Simulation summary

AlCrS4Zn (#74), Vac_S (q = 0) defect (next to 1 Al, 2 Cr and 1 Zn), calculated in a cell of 28 atoms by r²SCAN+rVV10 → theoretical maximum gap around the Fermi energy 0.982 eV, theoretical energy separation between the highest filled and lowest empty states 0.982 eV
Mg2O4Si (#164), Ir_Mg defect (site 1 of 2), 1 in every 12 substituted by HSE12 (remark: doubtful) → theoretical maximum gap around the Fermi energy 2.744 eV; vs expt.: undoped Mg2O4Si (forsterite, Pnma): band gap 8.8 eV (298 K, approximate value)
ordered MgS0.5Te0.5 (#160) by r²SCAN+D3(BJ) → theoretical maximum gap around the Fermi energy 2.122 eV, theoretical energy separation between the highest filled and lowest empty states 2.122 eV
rhombohedral BaCN2, B_C defect, 1 in every 12 substituted by DD-PBE0 (remark: doubtful) → theoretical maximum gap around the Fermi energy 2.899 eV
Ba3O9Y4 (#146), Au_Y defect (site 4 of 4), Au doping level: 6.25% by DFT-HSE06 (remark: doubtful) → theoretical maximum gap around the Fermi energy 2.323 eV; vs expt.: undoped Ba3O9Y4 (R3): band gap 5.59 eV (powder, diffuse reflectance)
Sc2Se2Te (Immm) by DFT-HSE06 → theoretical maximum gap around the Fermi energy 1.465 eV, theoretical energy separation between the highest filled and lowest empty states 1.465 eV
Mg4O7Zn3 (#44), Cl_O defect (site 2 of 7), Cl doping level: 14.3% by DFT-HSE06 → theoretical maximum gap around the Fermi energy 0.466 eV, theoretical energy separation between the highest filled and lowest empty states 0.000 eV
NaAgC2N2 (R-3m), Hg substituting for Ag, 1 in 4 by MN15-L → theoretical maximum gap around the Fermi energy 1.546 eV, theoretical energy separation between the highest filled and lowest empty states 0.000 eV
CsAgBr2Cl (I4/mmm) by DFT-PBEsol → theoretical maximum gap around the Fermi energy 1.748 eV, theoretical energy separation between the highest filled and lowest empty states 0.000 eV
AlGa2N3 (#115), As_N defect (site 1 of 3), 1 in every 24 substituted by DFT-HSE06 → theoretical maximum gap around the Fermi energy 2.128 eV, theoretical energy separation between the highest filled and lowest empty states 2.128 eV; vs expt.: AlGa2N3 (alloy, P63mc): band gap 4.09 eV (film, photoluminescence peak)
Hg2SiTe4 (#82), Cd_Hg defect (site 2 of 2), 1 in every 10 substituted by DD-r²SCANH → theoretical maximum gap around the Fermi energy 1.318 eV, theoretical energy separation between the highest filled and lowest empty states 1.318 eV
HgRb6S4 (#186), Tl_Hg defect, 1 in every 4 substituted by PBE0-1/3 → theoretical maximum gap around the Fermi energy 1.672 eV, theoretical energy separation between the highest filled and lowest empty states 1.575 eV, total magnetic moment per cell 1 μ_B, maximum spin magnetic moment on a single atom 0.195 μ_B
ordered Rb0.5K0.5AgTe (#164), Co_Ag defect, 1 in every 8 substituted by revPBE0 → theoretical maximum gap around the Fermi energy 1.903 eV, theoretical energy separation between the highest filled and lowest empty states 1.903 eV, total magnetic moment per cell 2 μ_B, maximum spin magnetic moment on a single atom 1.942 μ_B
B2CoO6Sr2 (#12) by DFT-HSE06 (remark: not the ground state) → theoretical maximum gap around the Fermi energy 4.270 eV, theoretical energy separation between the highest filled and lowest empty states 4.270 eV, maximum spin magnetic moment on a single atom 2.711 μ_B; vs expt.: band gap 3.5 eV (powder, UV-vis diffuse reflectance)
PbRb4SnZn2 (#38), Sn_Pb (q = 0) defect, calculated in a cell of 32 atoms by DSH → theoretical maximum gap around the Fermi energy 0.924 eV, theoretical energy separation between the highest filled and lowest empty states 0.924 eV
Bi2Sb4Te9 (#156) by HSE06+D3(BJ) → theoretical maximum gap around the Fermi energy 0.324 eV, theoretical energy separation between the highest filled and lowest empty states 0.324 eV